Computed values

Rb₃Cl₂Br (P3̄m1) by HSE06 hybrid DFT → cell volume per atom 38.7 Å3/atom
MnAlF5 (Immm), +2.4% biaxial strain in the (100) plane by r2SCAN+rVV10 → cell volume per atom 12.5 Å3/atom [expt.: unstrained MnAlF5 (Cmcm): volume = 12.03 Å³/atom (diffraction)]